Calculated properties

Measurements on Si3N4 (amorphous) find an electron mass of 0.5 m_e (film, approximate value). At the GFN1-xTB (tight binding) level, alpha-Si3N4 in P31c shows a CBM effective mass of 0.86 m_e.
According to DFT (PBEsol), cubic Sn₂K₂O₃ (+1.6% biaxial strain in the (111) plane) (remark: doubtful) has a CBM effective mass of 0.71 m_e.
At the DFT (PBEsol) level, CdZnGa₄O₈ (cadmium zinc gallium oxide) in F4̄3m, cubic shows a CBM effective mass of 0.21 m_e.
According to r2SCAN+D3(BJ), SnPbS4 in P3m1 has a CBM effective mass of 0.41 m_e.
At the WC level, Li16Ta2As8O in R-3 shows a CBM effective mass of 0.47 m_e.
According to RPBE, HfZrTi₂O₈ (hafnium zirconium titanium oxide) in Pm, monoclinic (+1% uniaxial strain along [001]) has a CBM effective mass of 1.03 m_e.
At the DFT (PBE) level, La₂YScO₆ (lanthanum yttrium scandium oxide) in P3m1, trigonal shows a CBM effective mass of 1.36 m_e.
At the DFT (PBEsol) level, In2ScAlO6 in P-6m2 shows a CBM effective mass of 0.27 m_e.
According to DFT (PBE), Pb₂ZrSnO₆ (lead zirconium tin oxide) in R3m, rhombohedral has a CBM effective mass of 0.36 m_e.
According to DFT (LDA), CdSn5S6 in Pm has a CBM effective mass of 0.32 m_e.
At the PW91 level, CsRbCd2F6 in Fm-3m (+2% uniaxial strain along [111]) shows a CBM effective mass of 0.41 m_e.
At the AM05 level, Ba₂ZrTiO₆ (barium zirconium titanium oxide) in Pmm2, orthorhombic shows a CBM effective mass of 0.67 m_e.
At the rev-vdW-DF2 level, hexagonal BN (-3% biaxial strain in the (0001) plane) shows a CBM effective mass of 0.53 m_e.
At the DFT (PBE) level, Zn₄GeSiO₈ in I4̄, tetragonal (+3% uniaxial strain along [100]) shows a CBM effective mass of 0.29 m_e.
According to PBE+D3(BJ), Ge3Si3N8 in Pm (+1.2% biaxial strain in the (100) plane) has a CBM effective mass of 0.38 m_e.
According to DFT (PBE), LiBS₂ in I4̄2d, tetragonal has a CBM effective mass of 0.43 m_e.
At the revPBE+D3(BJ) level, Mg₂Zn₃O₅ (magnesium zinc oxide) in Imm2, orthorhombic shows a CBM effective mass of 0.30 m_e.
According to DFT (PBEsol), HfZrSi2O8 in I-4m2 (-2.4% uniaxial strain along [100]) (remark: doubtful) has a CBM effective mass of 1.72 m_e.
When Ga2O3 (alpha (corundum, rhombohedral), R-3c) is measured, the electron mass is 0.316 m_e (film, along c, infrared ellipsometry). According to vdW-DF-cx, α-Ga2O3 in R-3c (+1.2% uniaxial strain along [11-20]) has a CBM effective mass of 0.22 m_e.
At the mBJ level, Sr2SnS4 in Ama2 (+2.4% biaxial strain in the (010) plane, other dimensions held) shows a CBM effective mass of 0.83 m_e.
According to GFN1-xTB (tight binding), a sheet of PtSe₂ (platinum selenide) (-1.2% uniaxial strain in its plane, at right angles to a shortest lattice vector) (remark: doubtful) has a CBM effective mass of 0.42 m_e.
According to LDA+U, BaZr₂O₅ (barium zirconium oxide) in C2/m, monoclinic has a CBM effective mass of 1.16 m_e.
According to DFT (r2SCAN), BaTi₂O₅ (barium titanium oxide) in C2/m, monoclinic has a CBM effective mass of 0.90 m_e.
According to DFT (r2SCAN), GeSi2O6 in C2 (+0.5% biaxial strain in the (100) plane) has a CBM effective mass of 0.53 m_e.